First-principles data

r2SCAN predicts that orthorhombic Pd1 V5 [Cmmm] has a density of 7.440 g/cm³, a mean distance to the nearest neighbour of 2.500 Å, a lattice constant a of 4.373 Å, a lattice constant b of 12.28 Å, a lattice constant c of 3.003 Å and a mean distance from the V site to its first shell of neighbours of 2.737 Å.

r2SCAN predicts that tetragonal Mo1 Sn1 W1 [I4/mmm] (at 4.5 GPa) (remark: without LO-TO splitting) has a top optical phonon of 266 cm⁻¹.

HSE06 gives orthorhombic Ba1 Sb2 Sn1 Zn1 [Cmc21] a density of states within about 0.2 eV of the Fermi level of 0.078 states/eV per atom, a shear modulus (Hill average) of 22.08 GPa, a Young's modulus (Hill average) of 54.83 GPa, a Poisson's ratio (Hill average) of 0.241, a longitudinal speed of sound in a polycrystal of 3.304 km/s and a transverse speed of sound in a polycrystal of 1.929 km/s.

r2SCAN+SOC gives Ta4Nb2C3 [P3m1] an energy of formation of -0.7 eV per atom.

r2SCAN predicts that rhombohedral S2 Se2 Sn1 W1 [R3m] has a density of states within about 0.2 eV of the Fermi level of 0.142 states/eV per atom.

r2SCAN predicts that Sc2NiZn3 [R-3m] has an energy of formation of -0.4 eV per atom.

r2SCAN predicts that trigonal Cd1 O6 Se1 Sn1 [P312] has a calculated smallest direct gap of 2.027 eV.

optB88-vdW gives monoclinic As4 Co1 Rh3 [Pm] a volume of 16 Å³ per atom.

PBEsol predicts that tetragonal Al2 Ga1 Zr1 [I4/mmm] (at 20 GPa) has a calculated band gap of 0.0 eV.

PBEsol gives monoclinic Nb2 Ta1 Ti1 W4 [C2/m] an energy of formation of 0.0 eV per atom.

SCAN+rVV10 gives orthorhombic Cs2 In1 P1 [Amm2] an energy of formation of -0.4 eV per atom.

PET-OMAD-S (machine-learned potential) gives TaW [Fd-3m] a longitudinal speed of sound in a polycrystal of 4.203 km/s, a transverse speed of sound in a polycrystal of 1.915 km/s and an elastic Debye temperature of 252.4 K.

rMS-RPBEl predicts that hexagonal Cl2 I1 Li1 [P63/mmc] has a volume of 31 Å³ per atom.

PBEsol+D3(BJ) predicts that cubic Al3 Sn1 [Pm-3m] has an energy of formation of 0.1 eV per atom.

PBEsol gives cinnabar-phase CdTe a volume of 30 Å³ per atom. Experiment gives CdTe (F-43m) a volume of 34.01 Å³/atom (diffraction).

HSE06 predicts that triclinic Al1 V2 Zn2 [P1] has a volume of 14 Å³ per atom.

WC predicts that rhombohedral Ca1 P4 Sr7 [R3m] has an energy of formation of -0.9 eV per atom.

PBEsol predicts that layered LiCoO2 [R-3m] has an energy of formation of -1.6 eV per atom. As measured, it has a formation enthalpy of -678.1 kJ/mol (powder, 298 K, high-temperature oxide melt drop solution calorimetry).

PET-OMAD-S (machine-learned potential) gives ZnVN2 [R-3m] (remark: without LO-TO splitting) a top optical phonon of 658 cm⁻¹.

r2SCAN gives orthorhombic Al5 As1 P1 Sb3 [Imm2] (at 3 GPa) (remark: without LO-TO splitting) a top optical phonon of 410 cm⁻¹.

G0W0+BSE gives cubic F6 Mo1 Na1 Tl2 [Fm-3m] (+2% biaxial strain in the (111) plane) a binding energy of the lowest direct exciton of 2.528 eV.

r2SCAN gives CsK3H4 [I4/mmm] (+0.8% biaxial strain in the (001) plane) an energy relative to the unstrained cell of 0.315 meV/atom and a mean in-plane stress, positive in tension of 0.241 GPa.

r2SCAN gives rhombohedral Al1 In1 N2 [R-3m] (at 6 GPa) (remark: without LO-TO splitting) a top optical phonon of 658 cm⁻¹.

r2SCAN gives orthorhombic Pt2 Rh1 Zn1 [Pmm2] a volume of 14 Å³ per atom.

PBEsol gives orthorhombic Cu1 Ir1 La1 [Imma] a lowest optical phonon at the zone centre (negative if imaginary) of 80.75 cm⁻¹, an electron-phonon coupling constant λ of 0.370 and an electrons' mean free path at 300 K of 5.221 nm.

MN15-L predicts that tetragonal Ag2 O4 Si1 Zn1 [I-42m] has a hole mass (harmonic mean over directions) of 2.136 m_e.

LDA gives rhombohedral Ge7 S3 Se4 [R3m] an energy of formation of -0.3 eV per atom.

r2SCAN gives trigonal C1 V2 [P-3m1] (-2.4% uniaxial strain along [11-20]) a volume of 11 Å³ per atom. When unstrained C1 V2 (Pbcn) is measured, the volume is 10.99 Å³/atom (diffraction).

HSE06 predicts that tetragonal Mg1 N1 Rh1 [P4/mmm] has a density of states within about 0.4 eV of the Fermi level of 0.394 states/eV per atom and a highest zone-centre vibration of the computed cell of 795.4 cm⁻¹.

PET-OMAD-S (machine-learned potential) predicts that diamond-cubic Ge [Fd-3m] has a mean lattice thermal conductivity at 300 K of 41.64 W/(m K) and a mean lattice thermal conductivity at 300 K with a single isotope of each element of 45.92 W/(m K). When it is measured, the thermal conductivity is 0.58 W/(cm K), or 58 W/(m K) (cubic, 300 K).

HSE06 gives ilmenite-type MgGeO3 (-0.5% uniaxial strain along [0001]) a calculated smallest direct gap of 6.040 eV. Experimentally, unstrained MgGeO3 (Pbca) has an optical gap of 5.68 eV (polycrystal, 295 K, diffuse reflectance).

optB88-vdW gives cubic H1 Li1 Pd2 [Fd-3m] a shear modulus (Hill average) of 8.54 GPa, a Young's modulus (Hill average) of 24.65 GPa, an elastic constant C11 of 81.91 GPa, an elastic constant C12 of 68.32 GPa, an elastic constant C44 of 9.94 GPa and a Poisson's ratio (Hill average) of 0.444.